Simulation summary

## ZrGeO4 in Cmmm
DFT-LDA results
mh* (harmonic average over directions): 1.728 m_e

## rutile TaO2 in P42/mnm
DFT-LDA results
density of states within about 0.2 eV of the Fermi energy: 0.399 states/eV per atom

## LaY5Al2O12 in Cm, shear strain of +1.12% between the [001] and [010] directions
DFT (PBEsol) results
remark: doubtful
mh* (harmonic average over directions): 1.946 m_e

## Mo3IrCuAl3 in P3m1, +2% biaxial strain in the (0001) plane
DFT (PBE) results
volume per atom: 16.4 Å3/atom

## wurtzite MgS in P63mc, ε_biax = +0.8% in the (0001) plane
DFT (PBE) results
volume per atom: 23.2 Å3/atom
measured: unstrained MgS (Fm-3m): volume = 17.61 Å³/atom (diffraction)

## Ti3NbAl2C2 in P-3m1, 17% unlike-species pairs, P-3m1 ordering
SevenNet-l3i5 (machine-learned potential) results
E_form: -0.73 eV/atom

## Pb2SSe in R-3m
DFT (PBE) results
lowest zone-center optical phonon frequency (negative if imaginary): 34.87 1/cm

## AlBAs2 in P-6m2
PBE+D3(BJ) results
E_form: 0.26 eV/atom

## YI3, nanosheet
DFT (PBE) results
lowest zone-center optical phonon frequency (negative if imaginary): 28.61 1/cm

## ZnGeO3 in Cm
DFT (PBE) results
volume per atom: 11.4 Å3/atom

## antifluorite K2O in Fm-3m, uniaxial strain ε = +0.8% along [111]
PBE0@PBE results
calculated band gap Eg: 4.07 eV

## Na2ZnSnO4 in P-1
MACE-MPA-0+D3(BJ) (machine-learned potential) results
bulk modulus: 102 GPa

## W2MoCrN4 in P-3m1, ε = -3% along [0001], all other strain components zero
SevenNet-0 (machine-learned potential) results
E_strained − E_unstrained: 18.82 meV/atom
σ_uniaxial (tensile > 0): -19.40 GPa

## BaSrZr2O6 in Fm-3m
DFT (PBEsol) results
volume per atom: 14.4 Å3/atom

## Rb4Fe3HgF12 in R-3m
PBE+U results
maximum atom-resolved spin moment: 3.770 μ_B

## GeSiO4 in P21, ε_biax = -1% in the (001) plane
HSE06@PBE results
calculated band gap Eg: 6.10 eV